According to rev-vdW-DF2, a nanosheet of tetragonal Fe₂PCl (#99) (number of layers: 1) has an average nearest-neighbor distance of 2.328 Å, a height difference Δz between the highest and lowest atoms of 3.256 Å and a cell parameter a of 3.423 Å.
According to PBE, orthorhombic W₂CoB₂ (#71) has a calculated band gap of 0.00 eV.
According to HSE06, the monoclinic In₄AlP₃Sb₂ (010) surface (#8) (thickness t = 8.5 Å) has an electron affinity χ of 3.73 eV.
According to PBE+D3(BJ), a nanosheet of monoclinic TiVS₄ (#10) (2-layer) has an electron work function of 5.61 eV.
At the HSE06+D3(BJ)-ATM level, the rhombohedral GaIn₃As₄ (112̄0) surface (#160) (thickness t = 10.8 Å) shows an ionization energy of 5.27 eV.
According to LDA, the (11-20) surface of CuPt-ordered Ga2PAs (R3m) (9.7 Å film) has an electron affinity χ of 4.56 eV.
According to PBE, neutral F in an interstitial position (Fᵢ) in cubic MgZn₃O₄ (#221) (cell size N_atoms = 32) has a net magnetic moment of the simulation cell (spin only) of 1 μ_B and a maximum local spin moment of 0.433 μ_B.
At the PBEsol level, rhombohedral AgTaO₃ (#167) shows a cell parameter a of 5.477 Å and a cell parameter along the c axis of 13.80 Å.
At the BLYP level, the anti-CdCl2-type Cs₂O (112̄0) surface (thickness t = 10.3 Å) shows a calculated Eg (direct) of 0.639 eV. In experiments on bulk Cs2O (R-3m), the smallest direct gap is 2.2 eV (powder, 4.2 K, optical absorption).
At the r2SCAN level, the orthorhombic Fe₃NiP₂ (100) surface (#31) (thickness t = 7.0 Å) (remark: doubtful: it includes the strain energy of another functional's geometry) shows a specific surface energy of 1.83 J/m2.
According to LDA, rhombohedral CdZnSe₂ (#160) has an E_form of -0.57 eV per atom.
At the optB88-vdW level, triclinic Se₂S (#1) shows an alloy formation energy referenced to the P3121 phases of selenium and sulfur of 22.48 meV per atom.
According to r2SCAN, rhombohedral Pb₂SSe (#166) (remark: doubtful: it includes the strain energy of another functional's geometry) has an E_form of -0.68 eV per atom.
According to LDA, Ca2PI (R-3m) has a calculated Eg (direct) of 1.809 eV.
At the vdW-DF-cx level, the (100) surface of TiAl (P4/nmm) (9.8 Å film) (remark: doubtful: it includes the strain energy of another functional's geometry) shows a specific surface energy of 2.00 J/m2.
According to PBEsol, orthorhombic GaAl₂Bi₃ (#44) has an E_form of 0.08 eV per atom.